{"compound": "ordered Si₀.₅Ge₀.₅", "space_group": "P6̄m2, no. 187", "system": "+2% strain along [112̄0], no Poisson relaxation", "measured": "Si0.5Ge0.5 (diamond-type random alloy, Fd-3m): highest zone-centre phonon = 490 cm⁻¹ (film, 300 K, Raman scattering)", "method": "GFN1-xTB (tight binding)", "remark": "without LO-TO splitting", "highest phonon wavenumber at q = 0 (without LO–TO splitting) [cm-1]": 368}
{"compound": "Bi2ZrWO8", "space_group": "C2", "method": "MACE-MPA-0 (machine-learned potential)", "remark": "without LO-TO splitting", "highest phonon wavenumber at q = 0 (without LO–TO splitting) [cm-1]": 769}
{"compound": "Al₂BiLaO₆", "space_group": "I4̄2m, no. 121", "method": "SevenNet-0 (machine-learned potential)", "remark": "without LO-TO splitting", "highest phonon wavenumber at q = 0 (without LO–TO splitting) [cm-1]": 721}
{"compound": "AlSb", "space_group": "F4̄3m, no. 216", "system": "(001) in-plane biaxial strain of +3%", "measured": "unstrained AlSb (F-43m): highest zone-centre phonon = 319 cm⁻¹ (infrared reststrahlen reflectivity)", "method": "PET-MAD-S 1.6 (machine-learned potential)", "remark": "without LO-TO splitting", "highest phonon wavenumber at q = 0 (without LO–TO splitting) [cm-1]": 295}